Calculated properties

AgZn2InS4 (space group I-42m), (101) facet, terminated by a half layer of Ag, with S beneath | DFT-r2SCAN | surface energy: 0.5 J/m²
wurtzite GaN (space group P63mc), Be on Ga's site next to a vacancy of N | DFT-r2SCAN | metastable transition level above valence band (+2/+1): 0.49 eV | metastable transition level above valence band (+1/0): 0.35 eV
PbTaS2 (space group P6_3/mmc), (10-10) facet, Ta-terminated, with Pb2S4 beneath | DFT-r2SCAN | surface energy: 1.0 J/m²
CuMnInTe3 (space group Cm), (010) surface, ending in CuMnInTe3 over CuMnInTe3 | r2SCAN+rVV10 | tensile surface stress averaged over directions: 0.4 N/m
HfZrO4 (HZO) (space group Pc), La on the Hf site, ordered alloy structure | DFT-r2SCAN (remark: the host may rearrange around La_Hf(+1)) | transition level above valence band (+1/0): 0.01 eV
simple cubic polonium | r2SCAN+rVV10 | volume: 36 Å³ per atom; vs experimental value: volume = 37.43 Å³/atom (283 K, diffraction)
AgAl5Se8 (space group P-42m), (101) facet, Se-terminated, with Se and 2 Al beneath, from the bulk band edges | DFT-HSE06 | electron affinity: 3.9 eV
Ca5Si2N6 (space group C2/m), C on the N site, lattice site 4i, frac. coords [0.36, 0, 0.07] | DFT-HSE06 | transition level above valence band (+1/0): 0.16 eV | transition level below conduction band (+1/0): 3.56 eV | transition level above valence band (0/-1): 1.40 eV | transition level below conduction band (0/-1): 2.32 eV
BiAsO4 (space group P21/c), N on O's site, site 4e at 0.36 0.6 0.03 | r2SCAN with HSE06 band edges | zero phonon line (electron capture at charge 0): 3.24 eV | relaxation energy (electron capture at charge 0): 1.34 eV | mean phonon energy (electron capture at charge 0): 48 meV | lower bound on the Huang Rhys factor (electron capture at charge 0): 28.1 | classical barrier to nonradiative capture (electron capture at charge 0): 0.68 eV | emission peak if radiative (electron capture at charge 0): 1.91 eV
Ba2MgGa2P4 (space group C2/m), Mg on the Ga site | DFT-HSE06 | transition level above valence band (+1/-1): 0.59 eV | transition level below conduction band (+1/-1): 0.33 eV
BiInTe2 (space group R-3m), (10-11) facet, Te-terminated, with Bi beneath | r2SCAN+rVV10 | work function: 4.5 eV
C2H10N2O6P2Zn2 (space group P2_1/c), small electron polaron | r2SCAN+rVV10 | trapping energy: 0.94 eV | level below conduction band: 3.12 eV | distortion energy: 2.18 eV